evGW0@PBEsol predicts that W2SSeTe2 (space group P3m1, no. 156) has a calculated lowest direct bandgap of 0.789 eV.
B3LYP predicts that orthorhombic-II HfO2 has a calculated lowest direct bandgap of 5.378 eV. As measured, HfO2 (monoclinic, P21/c) has a smallest direct gap of 5.61 eV (powder, 300 K, diffuse reflectance).
DFT-PBEsol predicts that Ti5C4N (space group Immm) has a cell volume per atom of 9.8 A^3/atom.
OFR2 predicts that InGeP (space group P3m1, no. 156) has a strong-absorption onset (α = 10 μm⁻¹) of 1.696 eV, a reflectance (589 nm) of 41.24 %, a refractive index n (λ = 589 nm) of 4.036, a k at 589 nm of 1.454, a refractive index n (λ = 193 nm) of 1.012 and a k at 193 nm of 2.478.
TASK gives C17H15NS4 (space group P1, no. 1) (remark: doubtful) a CBM effective mass of 2.78 m_e.
DFT-HSE06 gives In3BNAs3 (space group R3m) a calculated band gap Eg of 0.00 eV.
DFT-HSE06 gives SmCuO2 (space group R-3m) a calculated band gap Eg of 0.00 eV.
r²SCAN+rVV10 predicts that Mg3Y2Lu2Co2 (space group C2/m, no. 12) (ordered C2/m structure with 42% unlike-atom pairs) has a density of states within about 0.4 eV of the Fermi energy of 0.820 states/eV per atom.
DFT-r2SCAN gives Hf2Ti4PdSb (space group Pm) a density of states within about 0.2 eV of the Fermi energy of 0.911 states/eV per atom.
DFT-PBEsol predicts that Zr2VAl3 (space group R-3m, no. 166) (alternating spin-up and spin-down (10-11) planes) has a density of states within about 0.4 eV of the Fermi energy of 0.906 states/eV per atom, a highest spin magnetic moment among all atomic sites of 0.000 Bohr magnetons and an energy relative to the solution obtained from ferromagnetic initial spins of -0.65 meV per V atom.
optB88-vdW predicts that HfZrTiN3 (space group P2/m, no. 10) has a density of states within about 0.4 eV of the Fermi energy of 0.353 states/eV per atom.
DFT-HSE06 gives PtTe5 (space group Cmmm, no. 65) a calculated band gap Eg of 0.00 eV.
DFT-HSE06 predicts that GaBN2 (space group P3m1) (-1% biaxial strain in the (0001) plane) has a CBM effective mass of 0.40 m_e.
DFT-PBEsol gives CsS3F (space group R3m, no. 160) (remark: doubtful) a hole effective mass (harmonic mean over directions) of 5.189 m_e.
vdW-DF-C09 predicts that BaFeSb2O6 (space group R3, no. 146) (remark: doubtful: it relaxed to a cell whose proportions differ from the given one's by over 8%) has a calculated band gap Eg of 0.00 eV.
PET-OMat-S (machine-learned potential) gives TiGa12 (space group Im-3, no. 204) a cell volume per atom of 18.0 A^3/atom.
DFT-PBEsol predicts that RaSr2PdO5 (space group Immm, no. 71) (uniaxial strain ∥ [010]: +0.8%) has a calculated band gap Eg of 0.00 eV.
DFT-r2SCAN predicts that KAgO2 (space group Cmcm) has a cell volume per atom of 18.6 A^3/atom.
LAK gives Hf2Sn (space group P63/mmc, no. 194) a density of states within about 0.2 eV of the Fermi energy of 0.362 states/eV per atom.
r²SCAN+D3(BJ) gives ZrTiSe2Te2 (space group P3m1, no. 156) (pressure: 1.5 GPa) a cell length a of 3.739 Å, a lattice constant c of 12.54 Å, a ρ of 6.042 g/cm3, a mean distance to the closest neighbouring atom of 2.677 Å, a shortest Ti–neighbor distance in the first coordination shell of 2.544 Å and a distance from titanium to the furthest atom in its first coordination sphere of 2.790 Å.
DFT-PBEsol gives Mg2AlTaO6 (space group R3, no. 146) (in the Mg2ScTaO6 lattice) an arithmetic mean of the Voigt and Reuss shear moduli of 73.81 GPa, an E_VRH of 184.8 GPa, a C11 of 259.6 GPa, a C12 of 82.58 GPa and a C13 of 48.65 GPa.
DFT-r2SCAN gives Fe3Co2Ni (space group C2/m, no. 12) (pressure: 9 GPa) a net magnetic moment μ of 1.99 Bohr magnetons per atom.
N12 gives Ti4C5 (space group I4/m) a density of states within about 0.2 eV of the Fermi energy of 0.371 states/eV per atom.
DFT (LDA) gives Li2PbMnCl6 (space group P-1, no. 2) (120° spin spiral) a highest spin magnetic moment among all atomic sites of 4.326 Bohr magnetons and an E − E(FM start) of -6.709 meV per Mn atom.